Compound & Symmetry & System & experiment & Theory & Remark & Result \\
\hline
tetragonal zirconium hafnium sulfide (Zr$_2$HfS$_6$) & I4/mmm, tetragonal & at 6 GPa & - & WC & - & mean density of states in a window of roughly ±0.2 eV centred on E$_F$ 0.193 states/eV per atom \\
marcasite-type As$_2$Ru & Pnnm, orthorhombic & +1% biaxial strain in the (001) plane & unstrained As2Ru (Pnnm): band gap 0.69 eV (powder, temperature-dependent resistivity) & HSE06@PBE & - & calculated band-gap energy 0.96 eV \\
monoclinic AsB$_3$Ga$_3$N$_5$ & Cm, monoclinic & on the lattice of Al3B3N5As & - & PBEsol & - & mean NN distance 1.646 Å; avg. NN distance at the Ga site (3 neighbors) 1.856 Å \\
Mn2Fe2PtNi3 & Amm2 & - & - & PBEsol & - & volume 11.8 Å³ per atom \\
rhombohedral AlB$_6$Co$_3$O$_{15}$ & R3, rhombohedral & - & - & PBE+U & - & max. atomic spin moment m$_s$ 0.000 μB \\
Mn$_2$Ti Laves phase & - & -2% biaxial strain in the (0001) plane & unstrained Mn2Ti (P63/mmc): volume 13.27 Å³/atom (diffraction) & PET-OMat-S (machine-learned potential) & - & volume 12.3 Å³ per atom \\
tetragonal BiGaGeSe$_4$ & I-4m2, tetragonal & - & - & PBE & - & mass density 6.215 g/cm³; mean NN distance 2.741 Å; a 5.720 Å; unit cell dimension c 10.90 Å; average distance from the Se site to its first coordination shell 2.834 Å \\
hexagonal yttrium manganese sulfide (YMnS$_3$) & P6$_3$/mmc, hexagonal & - & - & PBE & doubtful & mean density of states in a window of roughly ±0.2 eV centred on E$_F$ 0.154 states/eV per atom; spin polarization ratio near the Fermi energy 81.23 %; max. atomic spin moment m$_s$ 3.518 μB \\
BaSrTiNbO6 & F-43m & - & - & PBE & - & mean density of states in a window of roughly ±0.2 eV centred on E$_F$ 0.210 states/eV per atom \\
cubic ordered Na$_{1.5}$Li$_{0.5}$O & Pn-3m, cubic & - & - & LDA & doubtful: it includes the strain energy of another functional's geometry & ΔH$_f$ -1.61 eV atom⁻¹ \\
trigonal titanium niobium chromium nitride (TiNbCrN$_3$) & P3m1, trigonal & - & - & SevenNet-0 (machine-learned potential) & without LO-TO splitting & ω$_{max}$(Γ) 619 cm^-1 \\
trigonal CHfN$_2$W$_2$ & P3m1, trigonal & at 6 GPa & - & PBEsol & - & mean density of states in a window of roughly ±0.2 eV centred on E$_F$ 0.423 states/eV per atom \\
orthorhombic Ge$_2$SiSn$_3$ & Imm2, orthorhombic & - & - & PET-OMat-S (machine-learned potential) & - & lowest ω$_{opt}$(Γ) (< 0 if imaginary) 55.72 cm^-1 \\
Al2PAs & F-43m & - & - & WC & doubtful: it includes the strain energy of another functional's geometry & energy relative to the P-4m2 ordering 1.406 meV atom⁻¹ \\
NbWCN & P3m1 & +0.75% biaxial strain in the (0001) plane & - & MACE-MPA-0 (machine-learned potential) & - & E(ε) − E(0) 1.827 meV atom⁻¹; avg. in-plane stress (+ = tension) 3.584 GPa \\
ordered Sn$_{0.75}$Ge$_{0.25}$S$_2$ & - & 2D sheet, +3% uniaxial strain along a shortest lattice vector & - & PBEsol & - & hole effective mass m$_h$* harmonically averaged over directions 0.558 m_0; E(ε) − E(0) 6.607 meV atom⁻¹; uniaxial membrane stress (negative in compression) 1.934 N/m \\
trigonal Al$_3$As$_2$Sb & P3m1, trigonal & - & - & PBEsol & - & volume 25.0 Å³ per atom \\
zinc-blende InP & F-43m, cubic & - & electronic permittivity 9.6 (table mostly at 300 K), refractive index 3.549 (at 619.9 nm, spectroscopic ellipsometry) & PBEsol & doubtful & mean electronic dielectric constant ε$_∞$ 12.23; orientationally averaged refractive index in the long-wavelength limit 3.497 \\
tetragonal neodymium aluminum silicide (NdAlSi) & I4$_1$md, tetragonal & - & a = 4.197, c = 14.492 Å (single crystal, 100 K, single-crystal neutron diffraction) & PBE & - & a 4.256 Å; unit cell dimension c 14.58 Å; mass density 5.014 g/cm³; mean NN distance 2.693 Å; shortest bond length from Al to its first coordination sphere 2.424 Å; longest Al–X distance (X = first-shell neighbor) 2.453 Å \\
hexagonal AlO$_2$Se$_2$V & P-6m2, hexagonal & at 4 GPa & - & LDA & - & net spin moment 0.06 Bohr magnetons per atom \\
rhombohedral sodium gallium fluoride (NaGaF$_4$) & R-3m, rhombohedral & - & - & PET-MAD-S 1.6 (machine-learned potential) & - & lowest ω$_{opt}$(Γ) (< 0 if imaginary) -110.7 cm^-1 \\
monoclinic zirconium chloride (ZrCl$_4$) & P2/c, monoclinic & +3.6% shear strain between [001] and [010] & - & PET-MAD-S 1.6+D3(BJ) (machine-learned potential) & - & E(ε) − E(0) 1.184 meV atom⁻¹; shearing stress 0.383 GPa \\
orthorhombic vanadium niobium carbide (VNbC$_2$) & Imma, orthorhombic & - & - & r2SCAN & - & mean density of states in a window of roughly ±0.4 eV centred on E$_F$ 0.462 states/eV per atom; energy relative to the R-3m ordering 17.64 meV atom⁻¹ \\
rhombohedral ordered Ga$_{0.5}$Al$_{1.5}$O$_3$ & R32, rhombohedral & - & - & PBE & doubtful: it includes the strain energy of another functional's geometry & ΔH$_f$ -2.65 eV atom⁻¹ \\
cubic Pd-Al compound PdAl$_2$ & Fm-3m, cubic & - & - & r2SCAN & - & lowest ω$_{opt}$(Γ) (< 0 if imaginary) 242.7 cm^-1 \\
zinc-blende CdS & F-43m, cubic & at 2 GPa & CdS (F-43m): highest zone-centre phonon 246 cm⁻¹ (film, 4.1 nm, 100 K, in situ resonant Raman) & PBE & without LO-TO splitting & ω$_{max}$(Γ) 232 cm^-1 \\
tetragonal CdGeO$_3$Zn & P4mm, tetragonal & - & - & r2SCAN+rVV10 & - & volume 14.1 Å³ per atom \\
orthorhombic hafnium palladium silicide (HfPdSi) & Pnma, orthorhombic & - & volume 16.05 Å³/atom (diffraction) & PET-MAD-S 1.6 (machine-learned potential) & - & volume 16.0 Å³ per atom \\
cubic Mg-Zn compound MgZn$_{13}$ & Fm-3c, cubic & - & - & SevenNet-l3i5 (machine-learned potential) & - & longitudinal wave velocity of the polycrystalline aggregate 3.635 km s⁻¹; polycrystalline transverse sound velocity 1.369 km s⁻¹; Θ$_D$ (elastic) 182.2 K \\
orthorhombic zirconium tantalum silicide (ZrTa$_3$Si$_4$) & Cmc2$_1$, orthorhombic & - & - & MACE-MPA-0 (machine-learned potential) & - & ΔH$_f$ -0.55 eV atom⁻¹ \\
orthorhombic ordered In$_{0.5}$Al$_{0.5}$P$_{0.5}$Sb$_{0.5}$ & Pmm2, orthorhombic & -0.75% biaxial strain in the (010) plane & - & PBE & - & calculated band-gap energy 0.19 eV \\
SiGe & P3m1 & at 2 GPa & - & Tersoff (force field) & - & volume 20.8 Å³ per atom \\